## SrCaLa<sub>2</sub>Cu (space group No. 123)
hybrid DFT (HSE06) results
remark: without LO-TO splitting
highest Γ-point phonon frequency: 200 cm⁻¹

## PdCuIn2 (space group P4/mmm)
PET-OMat-S (machine-learned potential) results
remark: without LO-TO splitting
highest Γ-point phonon frequency: 160 cm⁻¹

## BaRuSb (space group No. 129)
DFT (r2SCAN) results
remark: without LO-TO splitting
highest Γ-point phonon frequency: 211 cm⁻¹

## Ag<sub>2</sub>InGaTe<sub>4</sub> (space group No. 82)
hybrid DFT (HSE06) results
remark: without LO-TO splitting
highest Γ-point phonon frequency: 198 cm⁻¹

## beta-platinum(IV) oxide (space group No. 58), [001] axis strained uniaxially by -3%
WC results
remark: without LO-TO splitting
highest Γ-point phonon frequency: 708 cm⁻¹
experiment: unstrained PtO2 (α, P-3m1): highest zone-centre phonon 560 cm⁻¹ (Eg, highest of Raman-active modes only, Raman scattering)

## CuBO<sub>2</sub> (space group No. 12)
DFT-PBEsol results
remark: without LO-TO splitting
highest Γ-point phonon frequency: 1227 cm⁻¹

## Al<sub>4</sub>N<sub>3</sub>P (space group No. 156)
PET-OMat-S (machine-learned potential) results
remark: without LO-TO splitting
highest Γ-point phonon frequency: 740 cm⁻¹

## NBrCl (space group No. 2), +0.8% biaxial strain parallel to (100)
r2SCAN+D3(BJ) results
remark: without LO-TO splitting
highest Γ-point phonon frequency: 2405 cm⁻¹

## rhombohedral bismuth(III) telluride (space group No. 166), [11-20] axis strained uniaxially by +1.5%
HSE06+D3(BJ) results
remark: without LO-TO splitting
highest Γ-point phonon frequency: 152 cm⁻¹
experiment: unstrained Bi2Te3 (tetradymite, R-3m): highest zone-centre phonon 134 cm⁻¹ (Raman spectroscopy)

## V<sub>3</sub>GaO<sub>6</sub> (space group No. 146), in the ScV<sub>3</sub>O<sub>6</sub> lattice
MACE-MPA-0 (machine-learned potential) results
remark: without LO-TO splitting
highest Γ-point phonon frequency: 609 cm⁻¹

## LaAgO (space group No. 129)
SevenNet-l3i5 (machine-learned potential) results
remark: without LO-TO splitting
highest Γ-point phonon frequency: 441 cm⁻¹

## L10 VIr (space group P4/mmm)
optB88-vdW results
remark: without LO-TO splitting
highest Γ-point phonon frequency: 236 cm⁻¹

## Cs2OsZnC6N6 (space group Fm-3m)
DFT-PBEsol results
remark: without LO-TO splitting
highest Γ-point phonon frequency: 2157 cm⁻¹

## MgPb<sub>2</sub>SnS<sub>4</sub> (space group No. 12), under 3 GPa pressure
DFT-PBEsol results
remark: without LO-TO splitting
highest Γ-point phonon frequency: 256 cm⁻¹

## AlB2N3 (space group Cm), -3% uniaxial strain along [100]
r2SCAN+rVV10 results
remark: without LO-TO splitting
highest Γ-point phonon frequency: 1323 cm⁻¹

## ZrNiAgAl (space group No. 187)
SevenNet-0 (machine-learned potential) results
remark: without LO-TO splitting
highest Γ-point phonon frequency: 298 cm⁻¹

## hafnium diantimonide (space group No. 129)
hybrid DFT (HSE06) results
remark: without LO-TO splitting
highest Γ-point phonon frequency: 200 cm⁻¹

## RbZn2BO3Cl2 (space group R32), at 6 GPa
r2SCAN+D4 results
remark: without LO-TO splitting
highest Γ-point phonon frequency: 1291 cm⁻¹

## ordered PtS<sub>0.5</sub>Se<sub>0.5</sub> (space group No. 115), [110] axis strained uniaxially by -2%
DFT-PBEsol results
remark: without LO-TO splitting
highest Γ-point phonon frequency: 433 cm⁻¹

## GeSiCSn (space group No. 9), under 10 GPa pressure
SG4 results
remark: without LO-TO splitting
highest Γ-point phonon frequency: 848 cm⁻¹

## Cu<sub>2</sub>ZrAs<sub>2</sub> (space group No. 164)
MACE-MPA-0 (machine-learned potential) results
remark: without LO-TO splitting
highest Γ-point phonon frequency: 228 cm⁻¹

## Ba<sub>2</sub>MgSbO<sub>6</sub> (space group No. 225)
SevenNet-0 (machine-learned potential) results
remark: without LO-TO splitting
highest Γ-point phonon frequency: 631 cm⁻¹

## SnSi<sub>5</sub>C<sub>6</sub> (space group No. 156)
PET-OMAD-S (machine-learned potential) results
remark: without LO-TO splitting
highest Γ-point phonon frequency: 903 cm⁻¹

## Mn<sub>2</sub>GeTe<sub>4</sub> (space group No. 121)
SevenNet-l3i5 (machine-learned potential) results
remark: doubtful: it relaxed to a cell whose proportions differ from the given one's by over 8%; without LO-TO splitting
highest Γ-point phonon frequency: 221 cm⁻¹

## Co<sub>6</sub>ZnGaSn<sub>4</sub> (space group No. 191)
DFT-PBEsol results
remark: without LO-TO splitting
highest Γ-point phonon frequency: 305 cm⁻¹

## TeSO<sub>6</sub> (space group No. 148), in the TeSeO<sub>6</sub> lattice
DFT (r2SCAN) results
remark: without LO-TO splitting
highest Γ-point phonon frequency: 725 cm⁻¹

## Ti<sub>5</sub>Ir (space group No. 65)
DFT (r2SCAN) results
remark: without LO-TO splitting
highest Γ-point phonon frequency: 275 cm⁻¹

## Cd<sub>2</sub>SnSiAs<sub>4</sub> (space group No. 82)
PET-OMAD-S (machine-learned potential) results
remark: without LO-TO splitting
highest Γ-point phonon frequency: 366 cm⁻¹

## CsLi<sub>2</sub>SbBr<sub>6</sub> (space group No. 148)
DFT (r2SCAN) results
remark: without LO-TO splitting
highest Γ-point phonon frequency: 259 cm⁻¹

## Al3B2Sb5 (space group Imm2)
DFT-PBEsol results
remark: without LO-TO splitting
highest Γ-point phonon frequency: 534 cm⁻¹

## ScGa<sub>2</sub>AlN<sub>4</sub> (space group No. 82)
MACE-MPA-0 (machine-learned potential) results
remark: without LO-TO splitting
highest Γ-point phonon frequency: 641 cm⁻¹

## ZrV2C2 (space group R-3m)
hybrid DFT (HSE06) results
remark: without LO-TO splitting
highest Γ-point phonon frequency: 643 cm⁻¹